Crystal & Symmetry & System & Functional & Remark & Result & measured \\
\hline
TaFeBi & F-43m, #216 & - & DFT-r2SCAN & - & lattice parameter along the a axis 6.041 angstrom; mass density 13.43 g/cm^3; nearest-neighbor distance averaged over all atoms 2.616 angstrom; avg. distance from Bi to its 4 NNs 2.616 angstrom & - \\
corundum-type In2O3 & - & (0001) slab, 7.4 Å film & SevenNet-l3i5 (machine-learned potential) & - & surface energy 0.93 J/m² & - \\
cubic Laves phase ZrMo2 & - & - & AM05 & - & electronic DOS in a window of about ±0.4 eV centered on the Fermi energy 0.634 states/eV per atom & - \\
Mo4BCP2 & P-3m1, #164 & sulfur replacing phosphorus, 1 in 8 & DFT-PBE & - & electronic DOS in a window of about ±0.4 eV centered on the Fermi energy 0.650 states/eV per atom & - \\
cubic TiC & - & (001) slab, 6.4 Å film & WC & doubtful & workfunction 4.44 eV & work function = 3.8 eV ((001) face, experiment quoted from Oshima et al.) \\
GeSi4C5 & R3m, #160 & - & DFT-PBEsol & - & mass density 3.794 g/cm^3; nearest-neighbor distance averaged over all atoms 1.898 angstrom; avg. distance from Ge to its 4 NNs 1.949 angstrom & - \\
BaHfO2 & R3m & - & DFT-PBEsol & - & cell volume per atom 19.6 Å3/atom & - \\
TaSnSe4 & P2/m, #10 & isolated sheet, 4 layers & DFT (LDA) & doubtful: it includes the strain energy of another functional's geometry & cleavage energy E_cl 0.37 J/m² & - \\
ZrTaN2 & C2/m, #12 & (010) slab, 7.6 Å film & DFT (LDA) & - & workfunction 3.61 eV & - \\
Ba2OI2 & Ibam, #72 & - & DFT-PBE & - & cell volume per atom 37.8 Å3/atom & - \\
Co3Pd4 & C2/m, #12 & (100) slab, 15.7 Å film & DFT (LDA) & - & surface energy 2.18 J/m² & - \\
TaN & - & (11-20) film, about 7 Å thick & DFT-PBEsol & - & lattice parameter along the a axis 2.873 angstrom; unit cell dimension b 5.068 angstrom; nearest-neighbor distance averaged over all atoms 2.134 angstrom; vertical height h between the lowest and highest atoms 5.670 angstrom & - \\
BC2N & P222_1, #17 & (110) slab, 7.7 Å film & HSE06@PBE & - & calculated electronic band gap 1.28 eV & bulk BC2N (phase not stated): band gap = 2.0 eV \\
TiWN & P31m, #157 & - & DFT-PBE & - & lattice parameter along the a axis 5.139 angstrom; lattice parameter c 4.807 angstrom & - \\
trigonal Te & P3_121, #152 & phosphorus on a lattice site, 1 in 27 & PBE+D3(BJ) & - & lattice parameter along the a axis 4.376 angstrom; lattice parameter c 5.700 angstrom; average distance from the impurity site to the 2 nearest atoms 2.567 angstrom; relative change in volume per atom -2.589 % & - \\
AgNO2 & Imm2, #44 & isolated sheet, 1 layer & DFT (LDA) & - & electron affinity (EA) 5.88 eV & - \\